DFT results

NaAlTiSe4 [I-4]
functional: SCAN
V/N: 28.8 Å3/atom

zinc tungstate [P2/c], at 20 GPa
functional: MACE-MPA-0+D3(BJ) (machine-learned potential)
V/N: 10.3 Å3/atom
experimental value: ZnWO4 (P2/c) at ambient pressure: volume 11.07 Å³/atom (293 K, diffraction)

Mg2Hf2SbAs [Cmcm], (001) biaxial strain, ε = +0.5%
functional: PET-OMat-S (machine-learned potential)
V/N: 22.0 Å3/atom

AmO2 [Fm-3m], +1.5% biaxial strain in the (001) plane
functional: PBEsol
V/N: 12.9 Å3/atom
experimental value: unstrained AmO2 (Fm-3m): volume 12.95 Å³/atom (diffraction)

TaS2 [R-3m], at 4 GPa
functional: LDA
V/N: 17.3 Å3/atom
experimental value: TaS2 (Fmm2) at ambient pressure: volume 35.06 Å³/atom (diffraction)

RuCo3Si8 [Cmmm], at 8 GPa
functional: GFN1-xTB (tight binding)
V/N: 13.8 Å3/atom

Hf2FeIn [P4/mmm]
functional: LDA
remark: doubtful: it relaxed to a cell whose proportions differ from the given one's by over 8%
V/N: 17.5 Å3/atom

MoCo2Al3 [P4/mmm]
functional: mBEEF
V/N: 12.4 Å3/atom

BaSrCo4O8 [P-3], uniaxial [0001] strain of +1.5%
functional: MACE-MPA-0 (machine-learned potential)
V/N: 14.9 Å3/atom

Hf3TiPt6 [Amm2], +0.5% biaxial strain in the (001) plane
functional: r²SCAN
V/N: 17.2 Å3/atom

Ru3CuCo3 [R3m]
functional: MACE-MPA-0 (machine-learned potential)
V/N: 12.6 Å3/atom

rock-salt cadmium sulfide [Fm-3m], at 7.5 GPa
functional: r²SCANh
V/N: 18.8 Å3/atom
experimental value: CdS (F-43m) at ambient pressure: volume 24.81 Å³/atom (diffraction)

ThSnTe3 [P21/m]
functional: PBEsol
V/N: 32.6 Å3/atom

AgNi3Cu2 [P-3m1]
functional: PET-OMat-S (machine-learned potential)
V/N: 12.2 Å3/atom

Mn2TiS4 [Cm], (001) biaxial strain, ε = +1.6%
functional: PET-OMat-S (machine-learned potential)
V/N: 16.1 Å3/atom

Au5Al [P4/mmm]
functional: PET-OMat-S (machine-learned potential)
remark: doubtful: it relaxed to a cell whose proportions differ from the given one's by over 8%
V/N: 17.6 Å3/atom

C2H6N10O2 [P-1], at 2 GPa
functional: HSE06+D3(BJ)
V/N: 8.2 Å3/atom
experimental value: C2H6N10O2 (P-1) at ambient pressure: volume 8.77 Å³/atom (298 K, diffraction)

Sc2ZrO [P63/mmc]
functional: MACE-MPA-0 (machine-learned potential)
V/N: 17.5 Å3/atom

RuNi3Ge2Si2 [Amm2], uniaxial [010] strain of -2%
functional: PBEsol
V/N: 12.4 Å3/atom

Pd4AuAgSn4 [Pm]
functional: BEEF-vdW
V/N: 20.8 Å3/atom

Hf4MoSi3 [I4/mcm]
functional: PBEsol
V/N: 17.0 Å3/atom

V4Co5Sb5 [I-4], (100) biaxial strain, ε = +2%
functional: r²SCAN
V/N: 17.1 Å3/atom

NbPtIn [P-62m]
functional: r²SCAN
V/N: 17.9 Å3/atom

NaLi2MoF6 [R-3]
functional: r²SCAN
V/N: 11.8 Å3/atom

LiTlTiF6 [P312], (0001) biaxial strain, ε = -1.5%
functional: SevenNet-0 (machine-learned potential)
V/N: 16.6 Å3/atom

C6H14O5 [C2], at 3 GPa
functional: r²SCAN+D3(BJ)
V/N: 6.7 Å3/atom

HfSn2NbS8 [C2/m]
functional: rMS-RPBEl
V/N: 24.3 Å3/atom

W4Se5Te3 [P3m1], -1% biaxial strain in the (0001) plane
functional: PET-OMat-S+D3(BJ) (machine-learned potential)
V/N: 21.3 Å3/atom

Pt5NiGe3 [Amm2]
functional: SevenNet-l3i5 (machine-learned potential)
V/N: 15.3 Å3/atom

Ba3SrMg2Si4O14 [Cm]
functional: PET-OMAD-S (machine-learned potential)
V/N: 14.8 Å3/atom

Zr4BN3 [Pm-3m], at 6 GPa
functional: HSE06
V/N: 12.2 Å3/atom

cadmium selenide [R-3m]
functional: PET-MAD-S 1.6+D3(BJ) (machine-learned potential)
V/N: 30.1 Å3/atom
experimental value: CdSe (P63mc): volume 28.05 Å³/atom (diffraction)